[DFT (LDA)] Pb3Sn2O7 (Cmcm): calculated band-gap energy = 1.99 eV
[GFN1-xTB (tight binding)] Pb2SeTe (P4mm), -0.5% uniaxial strain along [001]: E(ε) − E(0) = 0.139 meV atom⁻¹, σ (uniaxial, tension positive) = -0.291 GPa
[DFT (r2SCAN)] cubic BSb: calculated band-gap energy = 0.86 eV
[DFT (r2SCAN)] RuCo2NiSi8 (Cm), at 12 GPa: lattice constant a = 12.50 Å, cell parameter along the b axis = 3.706 Å, unit cell dimension c = 6.537 Å, calculated density = 5.580 g cm⁻³, ⟨d_NN⟩ = 2.266 Å, minimum first-shell distance around Ru = 2.360 Å
[DFT-PBEsol] MnGaAlS4, nanosheet: net spin moment = 0.63 μB/atom
[DFT (LDA)] B5P3Sb2 (R3m): average electron effective mass = 0.31 m_e
[r2SCAN+D3(BJ)] wurtzite AlSb (P63mc), -2.25% [0001] uniaxial strain, lateral dimensions fixed: calculated band-gap energy = 1.34 eV; vs experiment: unstrained AlSb (sphalerite, F-43m): band gap = 1.58 eV (300 K, indirect)
[DFT-PBEsol] Ga7AlP6Sb2 (Pm) (remark: doubtful: the gap is so narrow that the bands may be crossed or inverted): calculated band-gap energy = 0.02 eV
[LAK] AuAg7InBi (Pm): electronic DOS in a window of about ±0.2 eV centered on the Fermi energy = 0.290 states/eV per atom
[DFT (r2SCAN)] NaAu3Se2 (P-3m1) (remark: without LO-TO splitting): ω_max(Γ) = 241 cm⁻¹
[DFT (r2SCAN)] ZrHfSiN (R3m): electronic DOS in a window of about ±0.2 eV centered on the Fermi energy = 0.412 states/eV per atom, ⟨v_F⟩ = 6.147 10⁵ m/s
[mBJ] wurtzite InP (P63mc), -3% biaxial strain in the (11-20) plane: average electron effective mass = 0.23 m_e; vs experiment: InP (P63mc): electron mass = 0.078 m_e (nanostructure, along c, magneto-photoluminescence up to 29 T)
[DFT-PBEsol] perovskite-type RbNbO3 (Amm2), -3% biaxial strain in the (001) plane: lattice constant a = 3.865 Å, cell parameter along the b axis = 5.620 Å, unit cell dimension c = 5.946 Å, calculated density = 5.822 g cm⁻³, ⟨d_NN⟩ = 2.062 Å, minimum first-shell distance around O = 1.862 Å; vs experiment: RbNbO3 (Amm2): a = 3.991, b = 5.822, c = 5.864 Å (300 K, diffraction, on the paper's own axes)
[DFT-PBE] WMoO6 (Fm-3m), +0.5% axial strain in the [111] direction: E(ε) − E(0) = 0.197 meV atom⁻¹, σ (uniaxial, tension positive) = 0.912 GPa
[DFT (r2SCAN)] Al2O3 (R3m) (remark: doubtful: it includes the strain energy of another functional's geometry): total energy with respect to the R-3c structure = 109.7 meV atom⁻¹
[WC] MnTe (P63/mmc), -1% biaxial strain in the (0001) plane: net spin moment = 0.00 μB/atom
[DFT-PBE] PtSe2, sheet, on the lattice of PtS2: EA = 4.26 eV
[PET-OMat-S (machine-learned potential)] Ga5AlAs6 (R3) (remark: without LO-TO splitting): ω_max(Γ) = 337 cm⁻¹
[DFT-PBEsol] LiOH (R3m), -3% axial strain in the [0001] direction: total (electronic + ionic) dielectric constant = 8.0
[DFT-PBEsol] α-BiB3O6 (C2), -0.8% uniaxial strain along [001]: calculated smallest direct gap = 4.358 eV
[SevenNet-l3i5 (machine-learned potential)] RuCoSi4 (R-3m) (remark: without LO-TO splitting): ω_max(Γ) = 421 cm⁻¹
[DFT-PBEsol] HfWO5 (Cm), (100) in-plane biaxial strain of +1% (remark: doubtful): average electron effective mass = 0.75 m_e
[PBE+D3(BJ)] MoVS3Se (P3m1): volume per atom = 17.4 Å³ per atom
[DFT-PBE] Na2Si2O5 (P4/mmm), (100) in-plane biaxial strain of -0.5%: calculated band-gap energy = 1.10 eV